Computed values

Within DFT-PBEsol, intermetallic W2CuPd3 in Pmm2, no. 25 is found to have a formation energy of 0.00 eV per atom.
W4ZnGeC2 in P-6m2, no. 187 was studied in DFT-r2SCAN, where its density equals 14.09 g/cm³, its mean distance to the nearest neighbour equals 2.268 Å, its lattice constant a equals 3.083 Å, its lattice constant c equals 12.85 Å and its mean distance from the W site to its 3 nearest neighbours equals 2.122 Å.
shandite-type Ni3In2Se2 ((11-20) biaxial strain, ε = -0.75%) was studied in DFT-PBEsol, where its lowest optical phonon at the zone centre (negative if imaginary) equals 81.24 cm⁻¹.
BeHgZn2S4 (beryllium mercury zinc sulfide) in R3m, no. 160 (+1.5% axial strain along [1-100] at fixed cross-section) was studied in DFT-r2SCAN, where its static dielectric constant equals 11.2.
Within SCAN+rVV10, MgCdZn5S7 (magnesium cadmium zinc sulfide) in R3m, no. 160 is found to have a calculated smallest direct gap of 2.212 eV.
Sc3Tl2InS6 (scandium thallium indium sulfide) in C2/m, no. 12 was studied in DFT-PBEsol, where its hole mass (harmonic mean over directions) equals 0.278 m_e, its shear modulus (Hill average) equals 32.61 GPa, its Young's modulus (Hill average) equals 82.06 GPa, its Poisson's ratio (Hill average) equals 0.258 and its longitudinal speed of sound in a polycrystal equals 4.328 km/s.
Within PBEsol+U, ScAuO2 (scandium gold oxide) in R-3m, no. 166 is found to have an elastic Debye temperature of 317.4 K.
Within DFT (LDA), AgNCO in Cmcm is found to have a formation energy of 0.29 eV per atom.
Within PET-MAD-S 1.6 (machine-learned potential), TaNb2VN4 (tantalum niobium vanadium nitride) in P3m1, no. 156 is found to have an elastic constant C44 of 211.6 GPa, a Poisson's ratio (Hill average) of 0.192, a longitudinal speed of sound in a polycrystal of 7.774 km/s, a transverse speed of sound in a polycrystal of 4.801 km/s and an elastic Debye temperature of 723.8 K.
Hf3TaRh2 in P4/mmm was studied in PET-MAD-S 1.6 (machine-learned potential), where its bulk modulus equals 145 GPa.
ordered Al0.6Ga0.4As in Imm2, no. 44 was studied in GFN1-xTB (tight binding), where its volume equals 22.6 Å³ per atom.
Within DFT-PBEsol, chalcopyrite CuInTe2 (uniaxial [100] strain of -3%) (remark: without LO-TO splitting) is found to have a highest zone-center phonon frequency of 184 cm⁻¹.
half-Heusler MgPtSb in F-43m, no. 216 ((110) biaxial strain, ε = -0.5%) was studied in PET-OMat-S (machine-learned potential), where its lowest optical phonon at the zone centre (negative if imaginary) equals 121.9 cm⁻¹.
TaAg2Ga3 in P4mm (on the lattice of TaAg2Al3) was studied in DFT-HSE06, where its lowest optical phonon at the zone centre (negative if imaginary) equals 13.75 cm⁻¹.
When unstrained AgAlS2 (chalcopyrite, I-42d) is measured, the band gap is 3.13 eV. AgAlS2 (silver aluminum sulfide) in P3m1, no. 156 ((10-10) biaxial strain, ε = -0.5%) was studied in DFT-HSE06, where its calculated smallest direct gap equals 2.992 eV, its energy relative to the unstrained cell equals 0.489 meV/atom and its mean in-plane stress, positive in tension equals -0.858 GPa.
Within GFN1-xTB (tight binding), Si4CGe3 in P3m1, no. 156 is found to have a lowest optical phonon at the zone centre (negative if imaginary) of -37.62 cm⁻¹.
Within optPBE-vdW, PbAg2SiS3Se in P1 is found to have a volume of 23.9 Å³ per atom.
Within DFT-PBEsol, BSi2As in I-42d, no. 122 ((001) biaxial strain, ε = +1.5%) is found to have a lowest optical phonon at the zone centre (negative if imaginary) of 143.8 cm⁻¹.
Within DFT-PBEsol, Na6OPo2 in P-3m1 is found to have a hole mass (harmonic mean over directions) of 0.892 m_e, a shear modulus (Hill average) of 14.26 GPa, a Young's modulus (Hill average) of 35.64 GPa, an elastic constant C11 of 44.78 GPa and an elastic constant C12 of 15.01 GPa.
Within DFT-r2SCAN, La2InSi (lanthanum indium silicide) in Fm-3m, no. 225 is found to have a formation energy of -0.50 eV per atom.
When unstrained Ni2B (I4/mcm) is measured, the volume is 8.82 Å³/atom (diffraction). Within OFR2, Ni2B (nickel boride) in I4/mcm, no. 140 (uniaxial [001] strain of +1.2%) is found to have a volume of 8.6 Å³ per atom.
Within DFT-r2SCAN, Rb2InBiI6 (rubidium indium bismuth iodide) in R-3, no. 148 (-3.6% biaxial strain parallel to (11-20), zero out-of-plane strain) is found to have a calculated band gap of 0.77 eV.
SrSnSb2O8 in C2/m, no. 12 was studied in r2SCAN+D3(BJ)-ATM, where its lowest optical phonon at the zone centre (negative if imaginary) equals -48.40 cm⁻¹, its mean electronic relative permittivity equals 3.561 and its long-wavelength refractive index (mean over directions) equals 1.887.
ZnGeN2 in I-42d was studied in PET-MAD-S 1.6 (machine-learned potential), where its formation energy equals -0.37 eV per atom.
Within DFT-PBEsol, In2Ga3AsBi4 in R3m, no. 160 (remark: without LO-TO splitting) is found to have a highest zone-center phonon frequency of 225 cm⁻¹.
Within DFT-HSE06, CuGaSeTe in Cc, no. 9 is found to have a volume of 24.8 Å³ per atom.
Within DFT-PBEsol, Zn3NCl2I in Pm, no. 6 is found to have a bulk modulus of 27 GPa.
Within DFT-r2SCAN, intermetallic ZrCoCuZn in F-43m, no. 216 is found to have a net magnetic moment of 0.42 μB per atom.
Within DFT-r2SCAN, intermetallic W2Al in I4/mcm, no. 140 (with the lattice vectors of Nb2Al) is found to have a mean distance to the nearest neighbour of 2.650 Å and a mean distance from the W site to its 5 nearest neighbours of 2.729 Å.
Within PBEsol+DMFT, Nb2VS3 (niobium vanadium sulfide) in R32, no. 155 is found to have a largest lasting moment of a d shell in the paramagnet of 0.756 μB, a largest instantaneous moment of a d shell of 2.061 μB and a mass enhancement of the quasiparticles of 1.438.
LuScAs2O8 in I-4m2, no. 119 was studied in TASK (remark: doubtful), where its hole mass (harmonic mean over directions) equals 3.841 m_e.
InNiF6 in R-3 was studied in DFT-PBEsol (remark: doubtful), where its volume equals 12.6 Å³ per atom.